Simulation summary

PET-OMat-S (machine-learned potential) gives Zr6IrSe2 (P-62m) an atomic volume of 20 Å3/atom.

DFT-r2SCAN predicts that CoNi4 (C2/m) has an atomic volume of 11 Å3/atom.

DFT-PBEsol gives ScTaN2O (Ima2) an atomic volume of 11 Å3/atom.

PET-MAD-S 1.6 (machine-learned potential) predicts that Ba2RaAl3Si3H3 (R3) has an atomic volume of 22 Å3/atom.

DFT-PBEsol gives monoclinic ZnMoO4 an atomic volume of 11 Å3/atom. Experiment gives ZnMoO4 (P-1) a volume of 14.27 Å³/atom (diffraction).

PET-OMat-S (machine-learned potential) predicts that BaCu2Al (P6_3/mmc) has an atomic volume of 23 Å3/atom.

DFT-r2SCAN predicts that IrRh2Al4 (Cmmm) has an atomic volume of 15 Å3/atom.

MS-B86bl predicts that CsRbC2O2 (Cmcm) has an atomic volume of 22 Å3/atom.

DFT (LDA) gives Zn2TaNb3N8 (R-3m) an atomic volume of 11 Å3/atom.

PET-OMAD-S (machine-learned potential) predicts that LiAgInGaS4 (C2) has an atomic volume of 22 Å3/atom.

DFT-r2SCAN gives Ga2GeBi (I-42d) an atomic volume of 27 Å3/atom.

PET-OMat-S (machine-learned potential) gives Hf3CoGe2 (Pnma) an atomic volume of 18 Å3/atom.

MACE-MPA-0 (machine-learned potential) gives MnCo3B2 (Fmm2) an atomic volume of 9 Å3/atom.

DFT-r2SCAN gives Ba3Nb2SnO9 (P-3m1) an atomic volume of 14 Å3/atom.

rVV10 predicts that Hf3TaS2Te5Se (Pm) has an atomic volume of 28 Å3/atom.

DFT-HSE06 gives LiMgInO3 (Imm2) an atomic volume of 10 Å3/atom.

DFT-HSE06 predicts that ZrTaC (P2/m) has an atomic volume of 15 Å3/atom.

DFT-r2SCAN gives BaIrRhP2 (I-4m2) an atomic volume of 20 Å3/atom.

MACE-MPA-0 (machine-learned potential) gives SrCuMnTe3 (P21/m) an atomic volume of 28 Å3/atom.

DFT-r2SCAN gives ZrAuZn2 (Fm-3m) an atomic volume of 16 Å3/atom.

DFT-PBEsol predicts that Y2MnS4 (Fd-3m) has an atomic volume of 23 Å3/atom.

DFT-HSE06 predicts that MgZn2Se2Te (Cm) has an atomic volume of 26 Å3/atom.

SevenNet-l3i5 (machine-learned potential) predicts that MoPd7 (I4/mmm) has an atomic volume of 15 Å3/atom.

SevenNet-0 (machine-learned potential) gives Ti4VGa5 (P4/mmm) an atomic volume of 15 Å3/atom.